Simulation summary

zincblende gallium(III) arsenide in F-43m, migration of the Ta interstitial, 2+ charge state, unpaired electrons: 3 / DFT (r2SCAN) (remark: If the spin changes on the way, to 1 unpaired electrons, the barrier in r2SCAN could be as low as 1.73 eV) / E_mig for 3D diffusion 1.83 eV
Sc2IrO6(001) in P4_2/mnm, Sc termination above 2 O / DFT (r2SCAN) / tensile surface stress τ averaged over in-plane directions 1.2 N/m
Cd2SnGeP4 in I-4, interstitial H / hybrid DFT (HSE06) / (0/+) thermodynamic transition level above the valence band edge 1.40 eV / (0/+) thermodynamic transition level below the conduction band edge 0.00 eV
HoH2 in Fm-3m, (100) surface, ending in half a plane of Ho over 2 H / DFT (r2SCAN) / surface relaxation Δz of the outer Ho atoms (relative to the slab center, outward positive) -0.20 angstrom
antifluorite beryllium carbide(110), half a plane of Be2C termination above Be2C, from the bulk band edges / hybrid DFT (HSE06) / E_vac − E_CBM 2.79 eV
R-niobia, neutral O-site vacancy (V(O)), site 4i at 0.15 0 0.51, O-rich / DFT (r2SCAN) / E_f 4.28 eV
aluminum nitride in P4_2/mnm, Be on the Al site (Be(Al)) / r²SCAN with HSE06 band edges (remark: further charges may be stable) / emission bandwidth at 300 K for electron capture by a center of charge 0 0.67 eV
TaWO5 in C2/c, (11-1) surface, ending in half a plane of W over O / r²SCAN+U / occupied surface-state energy referenced to the valence band top 0.57 eV / tensile surface stress τ averaged over in-plane directions -0.4 N/m
AgPdF5 in Immm, (110) surface, ending in half a plane of F over F and AgPdF2 / DFT (r2SCAN) / surface relaxation Δz of the outer F atoms (relative to the slab center, outward positive) -0.07 angstrom
CuInxAl1−xTe2 (x = 0.35) in I-42d, random solid solution / hybrid DFT (HSE06) / computed band gap 1.73 eV
V2O3 in Iba2, (011) surface, ending in VO2 over V2O2, from the bulk band edges / hybrid DFT (HSE06) / VBM depth below vacuum 5.10 eV
Li2MgSi in P-43m, P on the Si site (P(Si)), in the growth that favours it most / r²SCAN with HSE06 band edges / defect formation energy at mid-gap 0.69 eV
CaMg3SiN4 in I4_1/a, N-site vacancy (V(N)), site 16f at 0.1 0.42 0.45 / r²SCAN with HSE06 band edges (remark: further charges may be stable) / zero-phonon line for electron capture in charge state +2 2.66 eV / E_rel (e⁻ capture at q = +2) 0.86 eV / ⟨ħω⟩ (e⁻ capture, initial q = +2) 61 meV / S (Huang–Rhys, lower bound) for e⁻ capture at q = +2 14.2 / classical barrier for electron capture by multiphonon emission at a center of charge +2 0.93 eV / Eem (radiative e⁻ capture, initial charge +2) 1.80 eV
MgCdZn2Se4 in I-42m, Li on the Zn site (Li(Zn)), in the growth that favours it most / r²SCAN+rVV10 with HSE06 band edges (remark: further charges may be stable) / defect formation energy at mid-gap 0.15 eV
Mg4Cu5Zn in P4/mmm / DFT (r2SCAN) / formation energy per atom -0.07 eV atom⁻¹
orthorhombic bismuth tantalate / DFT (r2SCAN) / computed smallest direct band-gap energy Eg,dir 3.57 eV / computed band gap with SOC 3.27 eV [observed: BiTaO4 (phase not stated): band gap 2.7 eV; BiTaO4 (P-1): band gap 3.06 eV (powder, UV-vis diffuse reflectance)]